PBE gives cubic perovskite CaNbO3 a V/N of 13.0 Å^3/atom.

r2SCAN predicts that CsNbO3 (cesium niobate) (Amm2) has a V/N of 18.0 Å^3/atom. When CsNbO3 (P21/c) is measured, the volume is 18.67 Å³/atom (diffraction).

PET-OMat-S (machine-learned potential) predicts that FePtPdNi (Pmmm) has a V/N of 13.6 Å^3/atom.

PBEsol predicts that Ba2ZrSnO6 (Fm-3m) has a V/N of 14.7 Å^3/atom.

PET-OMat-S (machine-learned potential) gives HfZrMoN3 (P-3m1) a V/N of 11.3 Å^3/atom.

PET-OMAD-S (machine-learned potential) gives InCuOTe (Pmm2) (at 2 GPa) a V/N of 19.8 Å^3/atom.

GFN1-xTB (tight binding) gives Bi6TeSe5 (P3m1) a V/N of 27.4 Å^3/atom.

PET-MAD-S 1.6 (machine-learned potential) gives Si4Ge2CSn (P3m1) (P3m1 order with 27% unlike pairs) a V/N of 19.7 Å^3/atom.

PBEsol predicts that Ga6AsSb5 (Cm) (-1% biaxial strain in the (001) plane) has a V/N of 27.1 Å^3/atom.

PBEsol gives ordered Ge2.5Si0.5N4 (R-3m) (+1% biaxial strain in the (10-10) plane) a V/N of 9.8 Å^3/atom.

r2SCAN predicts that trigonal magnesium arsenide has a V/N of 21.2 Å^3/atom. In the lab, Mg3As2 (Pn-3m) shows a volume of 22.70 Å³/atom (diffraction).

PBEsol predicts that WN (tungsten mononitride) (P63mc) has a V/N of 11.5 Å^3/atom. In the lab, WN (P-6m2) shows a volume of 10.23 Å³/atom (diffraction).

PBE gives LiPbTiH6 (P42/mmc) a V/N of 11.5 Å^3/atom.

PBEsol gives BaSrNb2O6 (Fm-3m) a V/N of 13.3 Å^3/atom.

PET-MAD-S 1.6 (machine-learned potential) predicts that WV3N4 (P-3m1) has a V/N of 9.0 Å^3/atom.

PBE predicts that HfSn3O8 (P2/m) has a V/N of 12.7 Å^3/atom.